NdGdO3 in Pna21, #33 was studied in r²SCAN (remark: without LO-TO splitting), where its ω_max(Γ) equals 570 cm-1.
Within r²SCAN, Rb6BaSnNb6O21 in R3 (remark: without LO-TO splitting) is found to have an ω_max(Γ) of 830 cm-1.
K5MnZrTaO5F6 in P4/nmm, #129 was studied in PBEsol+U (remark: without LO-TO splitting), where its ω_max(Γ) equals 860 cm-1.
Within r²SCAN0, K2Ba2TeO6 in C2/c, #15 (remark: without LO-TO splitting) is found to have an ω_max(Γ) of 670 cm-1.
Gd2CuTiO6 in P21/m was studied in r²SCAN (remark: without LO-TO splitting), where its ω_max(Γ) equals 735 cm-1.
Sb4B2O9 in Pmmn was studied in HSE (remark: without LO-TO splitting), where its ω_max(Γ) equals 1457 cm-1.
Gd3ScO6 in Cmc21, #36 was studied in r²SCAN (remark: without LO-TO splitting), where its ω_max(Γ) equals 642 cm-1.
Within r²SCANh, ilmenite CdTiO3 in R-3 (remark: without LO-TO splitting) is found to have an ω_max(Γ) of 707 cm-1. As measured, it has a highest zone-centre phonon of 694 cm⁻¹ (powder, Raman spectroscopy).